First-principles data

Q: What does r2SCAN+rVV10 give for Ge4 Se6 Si1 (Cc, no. 9)?
A: The atomic volume is 27 Å³ per atom.

Q: What does r2SCAN meta-GGA give for Ba3 O13 V4 (C2/c, no. 15)?
A: The bulk modulus is 45 GPa.

Task: estimate the r2SCAN+rVV10 result for Cs1 I3 Re6 Se8 (P21/c, no. 14).
Answer: magnetic moment 0.0 μB per atom

Q: What does phonons at Γ and the response to a field (r2SCAN+rVV10) give for CdZn2Se3 (Cc) (temperature: 300, carriers: electrons, doping: 19)?
A: The static dielectric constant ε_s (AMSET input) is 9.6 and the effective PO phonon energy ħω_PO is 28 meV.

Q: What does HSE06 hybrid DFT give for In1 S3 Sc1 (P-1, no. 2)?
A: The calculated lowest direct bandgap is 2.61 eV.

Task: estimate the r2SCAN+rVV10 result for In4As3S (I-42m).
Answer: area fraction of {001} facets in the Wulff shape 0.1 %

Task: estimate the r2SCAN+rVV10 result for Mn2 O8 Te3 (C2/c, no. 15).
Answer: largest local moment 4.08 μ_B, saturation magnetisation μ_0M_s 0.00 T and energy of the lowest non-ferromagnetic order relative to the ferromagnetic state -23 meV per magnetic atom

Task: estimate the r2SCAN meta-GGA result for a (101)-oriented surface of B2 Nb1 Ni1 (Pnma, no. 62) (NM calculation).
Answer: work function φ 4.4 eV

Q: What does r2SCANh give for Ag40 Ga1 S32 Sb7 (Cm, no. 8)?
A: The atomic volume is 21 Å³ per atom.

Q: What does r2SCAN+rVV10 give for K3 Rb3 S4 Se2 (P-62m, no. 189)?
A: The atomic volume is 33 Å³ per atom.

Task: estimate the r2SCAN meta-GGA result for Cd8 Hf1 P32 Si16 Zn7 (I-4, no. 82).
Answer: largest local moment 0.50 μ_B and saturation magnetisation μ_0M_s 0.02 T

Q: What does r2SCAN+U give for NaFeSnO4 (Pnma)?
A: The atomic volume is 11 Å³ per atom.

Task: estimate the r2SCAN meta-GGA result for Li2 Mg3 (R-3m, no. 166).
Answer: atomic volume 21 Å³ per atom

Task: estimate the r2SCAN meta-GGA result for B1 Ni3 Sr1 (P6/mmm, no. 191).
Answer: bulk modulus 50 GPa

Task: estimate the r2SCAN meta-GGA result for Al1 Cu1 Mg2 Se4 (I-42m, no. 121).
Answer: atomic volume 24 Å³ per atom

Q: What does r2SCAN meta-GGA give for CrC (Fm-3m) (no spin)?
A: The atomic volume is 8 Å³ per atom.

Task: estimate the r2SCAN+rVV10 result for CsCu2In9 (P6/mmm).
Answer: area fraction of {0001} facets in the Wulff shape 11.2 %

Task: estimate the r2SCAN+rVV10 result for zircon-type LaVO4.
Answer: mass density 4.67 g cm⁻³, energy above the lowest-energy combination of other phases -165 meV per atom and cohesive energy per atom 6.72 eV/atom

Task: estimate the r2SCAN meta-GGA result for B2 Fe4 Mn1 Si1 (I4/mcm, no. 140).
Answer: formation enthalpy -0.3 eV/atom

Task: estimate the r2SCAN meta-GGA result for Mo (P63/mmc).
Answer: atomic volume 16 Å³ per atom
When Mo (Im-3m) is measured, the volume is 15.57 Å³/atom (diffraction).

Q: What does r2SCAN meta-GGA give for a (001)-oriented surface of Ag1 Ga1 Pd2 (P4/mmm, no. 123)?
A: The E_surf is 1.2 J m-2.

Task: estimate the DD-r2SCANH with spin-orbit coupling result for Zr2MoO4(PO4)2 (Pbcn).
Answer: difference between the lowest direct and fundamental band gaps (E_dir − E_g) in DD-r2SCANH 0.00 eV

Q: What does r2SCAN+rVV10 give for a (110)-oriented surface of Aurivillius-phase SrBi2Ta2O9 (Cmc21, no. 36)?
A: The ionization potential (semilocal DFT) is 6.82 eV and the electron affinity χ from a semilocal functional is 3.88 eV.
Experiment gives SrBi2Ta2O9 (Cmc21) an electron affinity of 3.4 eV (film, XPS).

Task: estimate the r2SCAN+rVV10 result for the (010) surface of Mg3Se2S (Cc).
Answer: E_surf 0.7 J m-2